| compound | symmetry | system | experimental value | theory | remark | result |
|---|---|---|---|---|---|---|
| HfZr3O8 | P-4m2, no. 115 | - | - | GW (G0W0 from PBE) | - | calculated band gap 5.7 eV |
| monoclinic hafnium molybdate | C2/c, no. 15 | -2% equibiaxial strain in (001) | - | DFT-PBE | - | calculated band gap 2.9 eV |
| tungsten mononitride | P63/mmc, no. 194 | - | - | DFT-r2SCAN | - | density of states within about 0.2 eV of the Fermi level 0.373 states/eV per atom; mean Fermi velocity 8.529 10⁵ m/s |
| wurtzite zinc sulfide | P63mc, no. 186 | +1% equibiaxial strain in (0001) | unstrained ZnS (P63mc): volume 19.81 Å³/atom (diffraction) | Stillinger-Weber (force field) | - | volume 20 Å³ per atom |
| SnWO5 | Pmc21, no. 26 | -1.6% equibiaxial strain in (100) | - | DFT-PBE | - | longest distance from W to its first shell of neighbours 1.887 Å; strain normal to the (100) plane -0.002 % |
| SbAlPAs | P3m1 | - | - | PET-MAD-S 1.6+D3(BJ) (machine-learned potential) | doubtful: the cell is unstable against strain in DFT | elastic constant C11 106.5 GPa; elastic constant C12 37.51 GPa; elastic constant C13 6.12 GPa; elastic constant C33 41.88 GPa; elastic constant C44 -6.20 GPa |
| Cd2TiSiO6 | Fm-3m, no. 225 | - | - | DFT-r2SCAN | - | calculated smallest direct gap 1.278 eV |
| Pt4SiPb3 | Pm, no. 6 | - | - | PET-MAD-S 1.6 (machine-learned potential) | doubtful: it relaxed to a cell whose proportions differ from the given one's by over 8% | lowest optical phonon at the zone centre (negative if imaginary) 30.99 cm⁻¹ |
| Fe2C | Pnnm | spins alternating (001) planes | Fe2C (phase not stated): density 7.16 g/cm³ (X-ray density) | DFT-PBEsol | - | density 7.590 g/cm³; mean distance to the nearest neighbour 1.901 Å |
| ZrCr3N4 | Cmmm | - | - | DFT-PBE | not the ground state | volume 10 Å³ per atom |
| Ge2SnSiO8 | Pmmm, no. 47 | lattice parameters set to Hf2SnSiO8 values | - | DFT-r2SCAN | - | calculated band gap 0.5 eV |
| Al2PAs | R3m | on the lattice of Ga2PAs | - | GFN1-xTB (tight binding) | - | elastic constant C44 25.81 GPa; Poisson's ratio (Hill average) 0.237; longitudinal speed of sound in a polycrystal 5.447 km/s; transverse speed of sound in a polycrystal 3.199 km/s; elastic Debye temperature 370.2 K |
| cubic niobium nitride | - | - | bulk modulus 292 GPa (single crystal, from measured single-crystal elastic constants) | DFT-PBEsol | - | bulk modulus 327 GPa |
| Pb3F5I | Cmc21, no. 36 | 4.5 GPa | - | PET-OMat-S (machine-learned potential) | - | volume 19 Å³ per atom |
| lithium cobalt phosphate | I-4, no. 82 | - | - | rev-vdW-DF2 | - | density 3.205 g/cm³; mean distance to the nearest neighbour 1.676 Å; lattice constant a 4.751 Å; lattice constant c 7.385 Å; shortest distance from Co to another atom 1.971 Å |
| 2H-copper indium oxide | P63/mmc, no. 194 | (0001) in-plane biaxial strain of -3%, no out-of-plane cell relaxation | - | HSEsol | - | calculated smallest direct gap 2.845 eV |
| GeSi3O8 | P312 | P312 order with 50% unlike pairs | - | HSE06@PBE | - | calculated band gap 6.5 eV |
| rutile-type calcium bromide | P42/mnm, no. 136 | +1% uniaxial deformation along [110] | - | DFT-PBEsol | - | mean transverse strain -0.196 % |
| Ge4SSe2Te | Pm, no. 6 | -1% equibiaxial strain in (001) | - | rev-vdW-DF2 | - | lattice constant a 4.418 Å; lattice constant b 3.880 Å; lattice constant c 11.16 Å; density 5.279 g/cm³; mean distance to the nearest neighbour 2.554 Å; shortest distance from Ge to its first shell of neighbours 2.408 Å |
| Rb6BiAs | P4/mmm, no. 123 | 6 GPa | - | PBE+D3(BJ) | - | volume 31 Å³ per atom |
| SnSi3Ge4 | P-43m, no. 215 | -2% equibiaxial strain in (001) | - | GFN1-xTB (tight binding) | - | lowest optical phonon at the zone centre (negative if imaginary) 45.07 cm⁻¹ |
| Sr2PbSnO6 | P4/mmm, no. 123 | - | - | DFT-PBE | doubtful: it includes the strain energy of another functional's geometry | formation energy -1.8 eV per atom |
| rock-salt yttrium bismuthide | - | - | - | DFT-r2SCAN | - | volume 32 Å³ per atom |
| SnGeSi10 | Cm | - | - | DFT-PBEsol | - | calculated smallest direct gap 0.384 eV |